compound; space group; case; measured; method; remark; result
AlGeTe3; P-31m; -; -; r²SCAN+rVV10; -; net magnetization 0.00 Bohr magnetons per atom
Bi2In4Se9; P-3c1; temperature: 300, bands: hse06, carriers: electrons, doping: 19; -; AMSET without the carriers' screening of phonons (r²SCAN's bands fitted to HSE06's, without spin-orbit coupling); -; "AMSET electron drift mobility at T = 300 K 157 cm2/V·s; second-best-axis μn at 300 K computed with AMSET 206 cm2/V·s; Fröhlich scattering fraction for electrons in the impurity-free crystal at 300 K 99 %; Fröhlich scattering rate for electrons in the pristine material at 300 K 49.1 per ps; AMSET-calculated mobility at 300 K for an electron concentration of 10¹⁹ cm⁻³ 111 cm2/V·s; σ (AMSET, ne = 10¹⁹ cm⁻³, T = 300 K) 178 S/cm"
ScPdIn; P-62m; -; -; r²SCAN; -; "mass density 7.61 g/cm3; decomposition energy (negative if stable) -11 meV atom⁻¹; E_coh 4.32 eV/atom; density of states at the Fermi energy 0.71 per eV per atom"
Gd6WO12; R-3; -; -; Boltzmann equation in r²SCAN; -; "fractional contribution of intermode tunnelling to κph at T = 300 K from the phonon Boltzmann equation in r2SCAN 11.00 %; average frequency-normalised phonon broadening at 300 K at the r2SCAN level 2.6 %"
copper aluminium ditelluride; I-42d; temperature: 300; thermal conductivity = 5.6 W/(m K) (300 K, less the electrons' part); r²SCAN; -; phonon thermal conductivity along the c axis at 300 K from r2SCAN Boltzmann transport calculations 9.68 W/m·K
ThCu2Si2; I4/mmm; (112)-oriented surface; -; r²SCAN; -; specific surface energy 1.50 J m-2
Hg3BeTe4; I-42m; -; -; r²SCAN+rVV10; -; net magnetization 0.00 Bohr magnetons per atom
CaNi3(CO3)4; R32; -; -; r²SCAN+U; the magnetic order is undecided; "maximum local magnetic moment 1.72 μB; volume magnetization μ0M 0.12 T; energy change from FM to the most stable non-FM ordering -1 meV per magnetic atom"
FeAlTeO6; P-31c; -; -; r²SCAN+U; -; E_f -1.92 eV/atom
rhombohedral perovskite BiAlO3; -; -; -; an optimally tuned hybrid (PBE-based); -; "tuned amount of Fock exchange in the short range 23.6 %; spatial spread of the Wannier orbital on which the hybrid functional is tuned 1.67 Å²"
bismuth disulfide; C2/m; -; -; HSE06 with spin-orbit coupling; -; "signed inversion gap at the HSE06 level (positive if normal, negative if inverted) 1.23 eV; Eg (HSE06+SOC) 1.19 eV; HSE06 topological band gap 0.00 eV"
Sr4PtO6; R-3c; -; -; r²SCAN; -; "modulus of rigidity 55 GPa; modulus of elasticity 140 GPa"
Ba3SbBO3; P63/mmc; -; -; r²SCAN+rVV10; -; bulk modulus 50 GPa
Ti2Mo3; R-3m; -; -; r²SCAN; -; "mass density 8.08 g/cm3; decomposition energy (negative if stable) 32 meV atom⁻¹; E_coh 5.34 eV/atom; density of states at the Fermi energy 1.04 per eV per atom"
CoSb2-type rhodium diphosphide; -; start: r²SCAN; -; G₀W₀@r²SCAN; -; "lowest direct QP gap from one-shot GW starting from r2SCAN 1.25 eV; direct QP gap minus fundamental QP gap (G_0W_0 from r2SCAN) 0.39 eV"
KBOC; R3m; -; size of the birefringence = 0.0464 (single crystal, at 1064 nm, minimum deviation); r²SCANh, of the electrons alone, at long wavelengths; -; "birefringence 0.045; refractive index n 1.541"
Fe15O16; P1; -; -; r²SCAN+U; -; "mass density 5.50 g/cm3; decomposition energy (negative if stable) 59 meV atom⁻¹"
YSc(BO3)2; R-3; -; -; HSE06; -; largest principal value of the lattice thermal conductivity tensor at 300 K (HSE06, phonon BTE) 10.14 W/m·K
Cu3AsTe4; I-42m; (111)-oriented surface; -; r²SCAN; -; specific surface energy 0.33 J m-2
ScSbTe3; Pnma; -; -; Boltzmann equation in r²SCAN+rVV10; -; "fractional contribution of intermode tunnelling to κph at T = 300 K from the phonon Boltzmann equation in r2SCAN 6.32 %; r2SCAN Boltzmann-transport lattice thermal conductivity anisotropy (highest/lowest direction) at 300 K 4.92; worst-direction phonon thermal conductivity kph at 300 K (Boltzmann transport, r2SCAN) 0.44 W/m·K; r2SCAN BTE mode-averaged phonon linewidth normalized by frequency at 300 K 2.09 %; r²SCAN+rVV10 κl,avg at T = 300 K 1.13 W/m·K"
BaAgSeF; P4/nmm; -; -; HSE06; -; calculated band gap 2.34 eV
Ta2CrB2; P4/mbm; -; -; r²SCAN; -; V/N 11.3 Å3/atom
Sb2O(SO4)(TeO3); P-1; -; -; r²SCAN with the gap of HSE06, with independent particles; -; "film k at 365 nm 0.00; film n at 365 nm 2.10"
CsCdP; P4/nmm; -; -; HSE06; -; E_f -0.39 eV/atom